First-principles data

InAl4As4P (R3m); GFN1-xTB (tight binding); mean atomic volume: 22.5 Å3/atom
B2 PdCu, under 12 GPa; DFT-HSE06; mean atomic volume: 12.6 Å3/atom [observed: PdCu (Pm-3m) at ambient pressure: volume = 13.34 Å³/atom (diffraction)]
InGaNAs (Pm); SevenNet-l3i5 (machine-learned potential); mean atomic volume: 19.4 Å3/atom
HOF (P212121), under 4 GPa; HSE06+D3; mean atomic volume: 8.3 Å3/atom